Computed values

Crystal; Space group; System; measured; Functional; Remark; Result
cubic SrAu4Ag; F-43m, No. 216; -; -; PBEsol; doubtful; electronic density of states near the Fermi level (within about 0.2 eV) 0.387 states/eV per atom
10H-ZnS; P63mc; +1.5% biaxial strain in the (11-20) plane, other dimensions held; -; MACE-MPA-0 (machine-learned potential); -; "E(ε) − E(0) 4.472 meV atom⁻¹; direction-averaged in-plane stress σ_ip (positive for tension) 2.291 GPa"
rhombohedral BaCaS2O8; R-3, No. 148; -; -; r2SCAN; -; formation energy -2.40 eV/atom
tetragonal Rh2Ni2AsP; P4mm, No. 99; -; -; PBEsol; -; compression modulus 232 GPa
rhombohedral Nb2Cr3Co; R-3m, No. 166; -; -; PBEsol; -; "volumetric mass density 8.437 g/cm³; average distance from each atom to its closest neighbor 2.515 Å; cell parameter a 4.723 Å; unit-cell parameter c 12.25 Å; average of the 6 shortest interatomic distances from the Cr site 2.393 Å"
trigonal In2Al2PAs3; P3m1, No. 156; under biaxial strain of -1.2% in the (10-10) plane; -; GLLB-SC; -; calculated E_g 1.63 eV
InGaAl3P5; Imm2; -; -; PBEsol; -; formation energy -0.46 eV/atom
cubic WIrGe; F-43m, No. 216; -; -; LDA; -; formation energy 0.07 eV/atom
tetragonal BeZn3S4; I-42m, No. 121; -; -; PET-OMat-S+D3(BJ) (machine-learned potential); -; compression modulus 81 GPa
rhombohedral MgAcGeBr; R-3m, No. 166; external pressure of 0.5 GPa; -; MACE-MPA-0+D3(BJ) (machine-learned potential); -; V/N 28.9 Å³/atom
trigonal GaGeO3; P-31m, No. 162; -; -; PBEsol; -; ε_s 10.1
BN; F-43m; +2.4% uniaxial strain along [001]; unstrained BN (cubic, F-43m): band gap = 6.0 eV; HSE06; -; calculated E_g 5.52 eV
hexagonal MnIn; P6/mmm, No. 191; +2% strain applied along the [11-20] axis; -; HSE12; -; "electronic density of states near the Fermi level (within about 0.2 eV) 0.352 states/eV per atom; spin polarisation of the electronic states near the Fermi level -13.37 %; maximum site-projected spin moment 4.433 μ_B; E(ε) − E(0) 1.239 meV atom⁻¹; uniaxial stress (tension positive) 1.196 GPa"
orthorhombic NbMo; Amm2, No. 38; -; -; SevenNet-0 (machine-learned potential); -; lowest zone-center optical phonon frequency (negative if imaginary) 86.12 cm⁻¹
monoclinic InAu2Bi; Pm, No. 6; external pressure of 4 GPa; -; PBEsol; -; "distance from Au to its farthest first-shell neighbor 3.216 Å; relative volume variation -4.040 %"
SiGe; P63mc; -; -; GFN1-xTB (tight binding); -; V/N 23.1 Å³/atom
TiRh4; I4/m; -; -; r2SCAN; -; "ab-plane electron-phonon resistivity at 300 K 25.78 uOhm cm; c-axis resistivity due to electron-phonon scattering at 300 K 27.48 uOhm cm; electron-phonon coupling strength λ 0.383; 300 K electron mean free path 5.702 nm"
hexagonal TiSTe; P-6m2, No. 187; -; -; LDA; -; V/N 20.6 Å³/atom
cubic CoGaGe; F-43m, No. 216; -; -; vdW-DF3-opt2; -; "electronic density of states near the Fermi level (within about 0.2 eV) 0.672 states/eV per atom; average Fermi velocity 5.806 10⁵ m/s"
cubic MgZr3P; Pm-3m, No. 221; -; -; LDA; without LO-TO splitting; highest optical phonon frequency at Γ 520 cm⁻¹
orthorhombic CaZrF6; Cmme, No. 67; -; -; DD-RSH-CAM; -; calculated direct gap E_g,dir 12.57 eV
hexagonal AsTeCl; P63mc, No. 186; -; -; rev-vdW-DF2; doubtful; "lattice thermal conductivity (κ_xx + κ_yy + κ_zz)/3 at 300 K 3.151 W/m-K; lattice contribution to the thermal conductivity normal to the c axis at 300 K 4.239 W/m-K; directionally averaged lattice thermal conductivity at 300 K without isotope scattering 3.184 W/m-K"
cubic ScAlRu2; Fm-3m, No. 225; -; -; PET-OMAD-S (machine-learned potential); -; compression modulus 167 GPa
Cu2ZnSiS2Se2; Fmm2; at 6 GPa; -; r2SCAN; -; lowest zone-center optical phonon frequency (negative if imaginary) 65.43 cm⁻¹
orthorhombic CuGeNO; Pmc21, No. 26; -; -; r²SCAN+D3(BJ)-ATM; -; average electron effective mass 0.53 m0
monoclinic Ga6Se5S; Cm, No. 8; -; -; r²SCAN+D3(BJ); -; formation energy -0.70 eV/atom
tetragonal Al2TeSe4; I4/m, No. 87; -; -; PBEsol; -; ε_s 17.0
orthorhombic AgAlS2; Pna21, No. 33; external pressure of 2 GPa; -; r2SCAN; -; ε_s 7.4
half-Heusler ErPdBi; -; -; -; r2SCAN; doubtful; "electronic density of states near the Fermi level (within about 0.4 eV) 1.471 states/eV per atom; spin polarisation of the electronic states near the Fermi level -92.75 %"
Ca2MnO3; P-3m1; -; -; PBEsol; doubtful; hole effective mass (harmonic mean over directions) 3.641 m0
CdLu2SiO6; R-3; -; -; PBEsol; -; ε_s 15.1
monoclinic FeCr2S4; C2/m, No. 12; -; FeCr2S4 (cubic spinel, Fd-3m): highest zone-centre phonon = 380 cm⁻¹ (single crystal, FIR reflectivity); r2SCAN; without LO-TO splitting; highest optical phonon frequency at Γ 446 cm⁻¹